Simulation summary

LAK run on Sn4GeSeTe4 [#8], neutral vacancy on the Sn sublattice (site 3 of 4), 30-atom supercell finished: calculated widest band gap in the vicinity of the Fermi level = 0.266 eV, calculated HOMO-LUMO gap = 0.000 eV
HSE06@PBE run on Ga8Se7S [Cm], Al substituting for Ga (site 2 of 8), 1 in 16 finished: calculated widest band gap in the vicinity of the Fermi level = 1.678 eV, calculated HOMO-LUMO gap = 1.678 eV
PBEsol run on MgCd2ZnS4 [#156] finished: calculated widest band gap in the vicinity of the Fermi level = 1.581 eV, calculated HOMO-LUMO gap = 1.581 eV
B3LYP run on BN [#187], neutral vacancy on the B sublattice (site 2 of 2), 36-atom supercell finished: calculated widest band gap in the vicinity of the Fermi level = 4.334 eV, calculated HOMO-LUMO gap = 0.000 eV; vs experiment: undoped BN (P-6m2): optical gap 6.04 eV (deep-UV cryogenic micro-photoluminescence of the exciton)
HSE06@PBE run on ordered Hf0.25Zr0.75O2 [#25], neutral vacancy on the Zr sublattice (site 2 of 2), 24-atom supercell finished: calculated widest band gap in the vicinity of the Fermi level = 5.207 eV, calculated HOMO-LUMO gap = 5.207 eV
PBEsol run on HfZrO4 [Pc] finished: calculated widest band gap in the vicinity of the Fermi level = 3.673 eV, calculated HOMO-LUMO gap = 3.673 eV
r²SCAN run on grattarolaite (Fe3PO7) (remark: not the ground state) finished: calculated widest band gap in the vicinity of the Fermi level = 1.251 eV, calculated HOMO-LUMO gap = 1.251 eV
PBE+D3(BJ) run on HfSnS4 [#156], Sb-for-Sn substitution, 11.1% Sb-doped (remark: doubtful: the moment doesn't fit the electron count, so bands are partly filled on this k-mesh) finished: calculated widest band gap in the vicinity of the Fermi level = 0.600 eV, calculated HOMO-LUMO gap = 0.000 eV
LDA run on Ga5AlN6 [#156] finished: calculated widest band gap in the vicinity of the Fermi level = 2.191 eV, calculated HOMO-LUMO gap = 2.191 eV
HSE06@PBE run on MgZnSi2O6 [#146], neutral vacancy on the O sublattice (next to 1 Mg and 2 Si), 40-atom supercell finished: calculated widest band gap in the vicinity of the Fermi level = 4.062 eV, calculated HOMO-LUMO gap = 4.062 eV
SCAN run on Ga2Al3P5 [Imm2], neutral Ga-on-Al antisite (site 1 of 2), 30-atom cell finished: calculated widest band gap in the vicinity of the Fermi level = 1.912 eV, calculated HOMO-LUMO gap = 1.912 eV
r²SCAN run on ordered Sn0.2Si0.8C [#160], Ga-for-Si substitution (site 2 of 4), 1/12 substitution finished: calculated widest band gap in the vicinity of the Fermi level = 1.592 eV, calculated HOMO-LUMO gap = 0.000 eV